{"formula": "Cs2K2Zn4Sb3P", "sg": "Cm", "xc": "HSE06 hybrid DFT", "computed electronic band gap [eV]": 0.77}
{"formula": "TaMoN2", "sg": "Pmm2", "case": "Pmm2 order with 50% unlike pairs", "xc": "HSE06 hybrid DFT", "computed electronic band gap [eV]": 0.00}
{"formula": "C₁₄H₄Te₁₂", "sg": "P-1, No. 2", "case": "using the C₁₄H₄Se₁₂ cell parameters", "xc": "rVV10", "computed electronic band gap [eV]": 0.00}
{"formula": "BaCaBiBr", "sg": "R-3m", "case": "-4.5% uniaxial strain along [1-100]", "xc": "TPSSh", "computed electronic band gap [eV]": 2.24}
{"formula": "rutile GeO₂", "xc": "DFT (PBEsol)", "computed electronic band gap [eV]": 1.56, "expt.": "band gap 4.68 eV (rutile, 10 K, optical absorption)"}
{"formula": "MgVO₃", "sg": "R-3, No. 148", "case": "spin-paired calculation", "xc": "HSE06 hybrid DFT", "computed electronic band gap [eV]": 0.00}
{"formula": "In₂AlGa₂P₄As", "sg": "Cm, No. 8", "case": "-1.2% axial strain in the [100] direction", "xc": "HSE06 hybrid DFT", "computed electronic band gap [eV]": 1.96}
{"formula": "K₂NbCl₂Br₄", "sg": "C2/m, No. 12", "case": "at a pressure of 1.5 GPa", "xc": "DFT (PBEsol)", "computed electronic band gap [eV]": 0.00}